At the rev-vdW-DF2 level, ZrTiS<sub>4</sub> (space group P2/m, no. 10) shows a mean atomic volume of 20.6 A^3/atom.

According to DFT (PBEsol), OsRuN4 (space group P2/m) (1 + 1 superlattice) has a mean atomic volume of 8.9 A^3/atom.

According to DFT (PBEsol), Rb2MnCl4 (space group I4/mmm) (remark: not the ground state) has a mean atomic volume of 28.4 A^3/atom. Experimentally, Rb2MnCl4 (I4/mmm) has a volume of 29.40 Å³/atom (diffraction).

At the SevenNet-0 (machine-learned potential) level, C15 ScAl2 (space group Fd-3m) shows a mean atomic volume of 18.2 A^3/atom.

At the r2SCAN+rVV10 level, TaPdPtNi (space group P4/nmm) (1 + 1 superlattice) shows a mean atomic volume of 14.3 A^3/atom.

According to DFT (PBEsol), TaWRu<sub>4</sub>In<sub>2</sub> (space group P-3m1, no. 164) (3:3 superlattice) has a mean atomic volume of 15.5 A^3/atom.

According to DFT (PBEsol), In2GaAlAs4 (space group Cm) has a mean atomic volume of 25.4 A^3/atom.

According to DFT (PBEsol), AlGaS<sub>2</sub>Te (space group Pmm2, no. 25) (2:2 superlattice) has a mean atomic volume of 25.0 A^3/atom.

At the hybrid DFT (HSE06) level, YGe2 (space group I41/amd) shows a mean atomic volume of 21.6 A^3/atom.

At the r2SCAN+rVV10 level, Nb6CoRh (space group P-4m2) (2 + 2 superlattice) shows a mean atomic volume of 16.5 A^3/atom.

According to MACE-MPA-0+D3(BJ) (machine-learned potential), AuO (space group C2/m) has a mean atomic volume of 15.3 A^3/atom.

According to hybrid DFT (HSE06), MgAgP (space group P4/nmm, no. 129) has a mean atomic volume of 17.7 A^3/atom.